When monoclinic Ca2(O2)F2 (space group C2/m, No. 12) is calculated with the Bethe-Salpeter equation for an X-ray absorption spectrum (on r²SCAN's bands), the cross-section at the first peak of the O K edge by the Bethe-Salpeter equation is 5.31 Mb.

We ran r2SCAN meta-GGA on a (201) slab of orthorhombic TaNb6Al (space group Pmm2, No. 25) and found that its surface energy is 2.37 J/m2.

When orthorhombic NiPS (space group Pbcn, No. 60) is calculated with HSE06+D3, the calculated band gap is 1.77 eV.

When trigonal LaZnGa2AlP4O (space group P3m1, No. 156) is calculated with HSE06 hybrid DFT, the volume is 19.9 Å³/atom.

We ran an optimally tuned hybrid with spin-orbit coupling on tetragonal ZnCN2 (space group I-4m2, No. 119) and found that its calculated band gap is 5.44 eV. Experiment gives ZnCN2 (I-42d) a band gap of 4.32 eV (indirect gap).

We ran r²SCAN+U on orthorhombic CuSc3O5 (space group Pbam, No. 55) and found that its volume is 11.3 Å³/atom.

We ran HSE06+D3 on tetragonal ordered CdSn0.5Si0.5As2 (space group I-4, No. 82) and found that its calculated band gap is 1.11 eV.

When 1T-IrTe2 (wavelength: 633, thickness: 10) is calculated with r²SCAN+D4, the least plasma energy over polarisations is 3.95 eV, the ratio of the second-greatest to the greatest of the three principal plasma energies is 1, the reflectance at 633 nm is 44 %, the plasmonic quality −ε1/ε2 at 633 nm is 0.00, the lightness L* is 72 and the redness a* is 1.

We ran Boltzmann equation in PET-MAD, on a structure that the potential relaxed and DFT didn't on rhombohedral Ta2OsIrSnSb (space group R3m, No. 160) (temperature: 300) and found that its mean lattice thermal conductivity at 300 K by the Boltzmann equation in a learned potential is 15.17 W/(m K), its lattice thermal conductivity in its best direction at 300 K by the Boltzmann equation in a learned potential is 15.28 W/(m K), its lattice thermal conductivity in its worst direction at 300 K by the Boltzmann equation in a learned potential is 14.94 W/(m K), its ratio of the best direction's lattice thermal conductivity to the worst's at 300 K by the Boltzmann equation in a learned potential is 1.02, its mean lattice thermal conductivity with one isotope of each element at 300 K by the Boltzmann equation in a learned potential is 15.31 W/(m K) and its mean width of the phonons, as a share of their frequency, at 300 K by the Boltzmann equation in a learned potential is 0.44 %.

We ran r2SCAN meta-GGA on monoclinic Cs2VSe3 (space group C2/m, No. 12) and found that its volume is 38.1 Å³/atom.

We ran r2SCAN meta-GGA on Si20BC18N (space group Pmm2) and found that its volume is 10.4 Å³/atom.

We ran AMSET without the carriers' screening of phonons (r²SCAN's bands fitted to HSE06's, with spin-orbit coupling) on tetragonal CuAu3Ga2Al2Te8 (space group P-4, No. 81) and found that its mobility of holes at 600 K by AMSET is 54 cm²/(V s), its peak power factor with holes at 600 K by AMSET is 16.7 μW/(cm K²), its Seebeck coefficient with 10¹⁹ holes per cm³ at 600 K by AMSET is 336 μV/K, its peak figure of merit with holes at 600 K for an assumed lattice is 0.63, its mobility of holes at 600 K by AMSET along the second-best axis is 50 cm²/(V s) and its rate at which polar phonons scatter holes in the pure crystal at 600 K is 64.5 per ps.